Within DFT-PBEsol, zvyagintsevite (Pd3Pb) is found to have a ΔHf of -0.30 eV/atom. As measured, it has a formation enthalpy of -118.4 kJ/mol, or -0.3068 eV/atom (high-temperature direct synthesis calorimetry). Within PBE+D3, Hf2InC MAX phase is found to have a ΔHf of -0.74 eV/atom. Within vdW-DF2, Pt2Al3 (P-3m1) is found to have a ΔHf of -1.00 eV/atom. When it is measured, the formation enthalpy is -475 kJ/mol (quoted from the de Boer and Pretorius compilations). Na2SiO3 (Cmc21) was studied in r2SCAN+D4, where its ΔHf equals -2.58 eV/atom. As measured, it has a formation enthalpy of -1554.9 kJ/mol (298 K).